We ran DFT-r2SCAN on Nb2Ni3Ga (Fmmm, #69) and found that its calculated band-gap energy is 0.0 eV. We ran DFT-HSE06 on Ho2Au5F21 (P-1, #2) (remark: 4f levels left out) and found that its calculated band-gap energy is 4.0 eV. When LiCeF4 (I41/a, #88) is calculated with DFT-HSE06, the calculated band-gap energy is 4.8 eV. When Tl2Zn3RuF12 (R-3m, #166) is calculated with DFT-r2SCAN, the calculated band-gap energy is 0.7 eV. When BaAgIn2Ge (Imm2) is calculated with DFT-r2SCAN, the calculated band-gap energy is 0.0 eV. As measured, Sb2S3 (orthorhombic stibnite, Pnma) has a band gap of 1.7 eV (single crystal, optical absorption). When Sb2S3 (P21/c) is calculated with DFT-HSE06, the calculated band-gap energy is 2.2 eV. We ran DFT-HSE06 on LaIrSb2 (Cmmm, #65) and found that its calculated band-gap energy is 0.0 eV. We ran DFT-HSE06 on Tl2MnUCl8 (P2/m, #10) and found that its calculated band-gap energy is 2.6 eV. We ran DFT-HSE06 on Ge2Br3F (C2/m, #12) and found that its calculated band-gap energy is 3.3 eV. When BaYbAgS3 (C2/m) is calculated with DFT-HSE06, the calculated band-gap energy is 0.9 eV. When Mn3Ni4Ge4 (Immm, #71) is calculated with DFT-r2SCAN, the calculated band-gap energy is 0.0 eV. When YBO2Te (Cmc21, #36) is calculated with DFT-HSE06, the calculated band-gap energy is 2.1 eV. When Tl4UPu3S8 (R-3m) is calculated with DFT-HSE06, the calculated band-gap energy is 1.0 eV. We ran DFT-HSE06 on NaAmSe2 (R-3m) and found that its calculated band-gap energy is 0.9 eV. When K3OBr (P4/mbm, #127) is calculated with DFT-HSE06, the calculated band-gap energy is 2.2 eV. We ran DFT-HSE06 on CuMo2SbO8 (C2/c, #15) and found that its calculated band-gap energy is 1.5 eV. We ran DFT-HSE06 on johachidolite CaAlB3O7 and found that its calculated band-gap energy is 7.3 eV. When Li3Mn2ZrSe6 (C2/m) is calculated with DFT-HSE06, the calculated band-gap energy is 0.0 eV. When K3CuMg2F9 (C2/m, #12) is calculated with DFT-HSE06, the calculated band-gap energy is 4.5 eV. We ran DFT-r2SCAN on Ba2Au2In (C2/c, #15) and found that its calculated band-gap energy is 0.0 eV. When C4H5BrN2S (Pca21, #29) is calculated with r²SCAN+rVV10, the calculated band-gap energy is 2.4 eV. When CaAgSi2 (Pnma, #62) is calculated with DFT-r2SCAN, the calculated band-gap energy is 0.0 eV. We ran DFT-HSE06 on C8H12Br4Se (P-1, #2) and found that its calculated band-gap energy is 3.4 eV. We ran DFT-r2SCAN on Nb5RhIr4 (P4/mmm, #123) and found that its calculated band-gap energy is 0.0 eV. When PdAu2Zn (P4/mmm, #123) is calculated with DFT-r2SCAN, the calculated band-gap energy is 0.0 eV. We ran r²SCAN+rVV10 on Li2InAlTe4 (I-4) and found that its calculated band-gap energy is 2.1 eV. Experimentally, LaMnO3 (perovskite, Pnma) has a band gap of 1.1 eV. When LaMnO3 (P63/mmc) is calculated with DFT-HSE06, the calculated band-gap energy is 1.0 eV. As measured, Cd3PCl3 (phase not stated) has an optical gap of 2.7 eV (UV-visible absorption). We ran DFT-HSE06 on Cd3PCl3 (Pnma) and found that its calculated band-gap energy is 2.8 eV. We ran DFT-HSE06 on BaLaCuTe3 (Pnma, #62) and found that its calculated band-gap energy is 1.4 eV. We ran DFT-HSE06 on RbSrCeCl6 (P-31c, #163) and found that its calculated band-gap energy is 4.9 eV. We ran DFT-HSE06 on ZrAu4 (I4/m, #87) and found that its calculated band-gap energy is 0.0 eV. We ran DFT-r2SCAN on TaMn2Pt (P4/mmm, #123) and found that its calculated band-gap energy is 0.0 eV.